crystal	space group	theory	bulk modulus B [GPa]	measured
CsZr2O3N	#2	r²SCAN+rVV10	72	-
MgHfO2	P63/mmc	r2SCAN	197	-
Ca2Rh2In intermetallic	#127	r2SCAN	79	-
CsNaBe2F6 (cesium sodium beryllium fluoride)	#4	r2SCAN	22	-
delafossite CuCoO2	-	r²SCAN+U	205	-
HoOs2B2 (holmium osmium boride)	#70	PBE	202	-
Mg2In5Ga intermetallic	#123	PBE	39	-
LiGaGe (lithium gallium germanide)	#186	r²SCAN+rVV10	63	-
brucite Mg(OH)2	P-3m1	r2SCAN	54	bulk modulus = 42 GPa (quasi-hydrostatic compression)
LaCu2AuSi (lanthanum copper gold silicide)	#107	r2SCAN	108	-
YRh3C	Pm-3m	r2SCAN	213	-
K3AgAu2Bi2 intermetallic	#12	r²SCAN+rVV10	24	-